Computed values

r²SCAN gives antiferrodistortive SrTiO₃ an orientationally averaged electronic relative permittivity εr,∞ of 5.652 and a static refractive index n(0) averaged over directions of 2.377. When SrTiO3 (Pm-3m) is measured, the refractive index is 2.3853 (at 640 nm). When SrTiO3 (cubic perovskite, Pm-3m) is measured, the electronic permittivity is 5.1 (single crystal, ellipsometry).